Computed values

formula	space group	case	theory	result	experiment
chalcopyrite CuFeS2	-	-	r²SCAN+rVV10	energy of formation -0.53 eV/atom	formation enthalpy = -190.4 kJ/mol (tetragonal, 298 K)
rhombohedral rubidium yttrium zinc telluride RbYZnTe3	R3m, No. 160	-	r²SCAN+rVV10	volume 34.0 Å³/atom	-
Sb in Cu at 300 °C	-	-	PBEsol energies in the five-frequency model	activation energy of the solute's diffusion 1.73 eV	-
Sr2FeTiO6	P4/mmm	neutral O vacancy	r²SCAN+U	change of the net moment by a vacancy 2 μB	-
+1% strained MOF Mg(pyz)2SiF6	-	-	r²SCAN-D4	binding of CO2 44.4 kJ/mol; binding of C2H2 48.7 kJ/mol	-
TiC on 1.8 nm HfO2 and 0.7 nm SiO2, oxygen plane with 3 vacant, contact plane with 4 vacant	-	-	DFT (PBEsol)	work of separation 9.09 J/m²	-
rhombohedral lithium aluminum oxide LiAlO2	R-3m, No. 166	-	r2SCAN meta-GGA	energy of formation -2.96 eV/atom	LiAlO2 (P41212): formation enthalpy = -1190 kJ/mol (298 K, Kubaschewski's thermochemical tables)
gamma-NaAlO2	-	-	r2SCAN meta-GGA	density 2.74 g/cm³; energy above competing phases -103 meV/atom; cohesive energy 5.40 eV/atom	NaAlO2 (orthorhombic, Pna21): density = 2.754 g/cm³
20 µm, 2×10¹⁵ cm⁻³ doped 3C-BAs drift region	-	-	VASP (PBE)	breakdown voltage 391 V; peak field at breakdown 0.531 MV/cm; field at which electrons ionise 10⁴ times per cm 0.742 MV/cm; electrons' drift velocity at breakdown 1.25 10⁷ cm/s	-
tetragonal barium strontium iron oxide BaSrFe2O6	P4/mmm, No. 123	-	r²SCAN+U	net moment 0.80 μB/atom	-
UFe8Al4	I4/mmm	-	r2SCAN meta-GGA	volume 13.9 Å³/atom	-
YO	Fm-3m	(100) surface	DFT (PBE)	work function 3.05 eV	-
Ce center in the {Lu12}[Al8](Al12)O48 lattice	-	-	VASP (PBE)	lattice constant of the host 11.956 Å; emission energy 2.534 eV	-
rhombohedral SrB2S4	R-3, No. 148	-	r2SCAN meta-GGA	net moment 0.00 μB/atom	-
20 µm of 4H-C, doped to 4e15 cm⁻³	-	-	Quantum ESPRESSO (PBE)	breakdown voltage 4210 V; field at which electrons ionise 10⁴ times per cm 6.39 MV/cm; holes' ionisation threshold 6.50 eV	-
(111)-oriented diamond with surface coverages of ⅓ OH and ⅔ H under an applied strain of −2%	-	-	VASP (HSE06)	ionisation potential 4.36 eV	-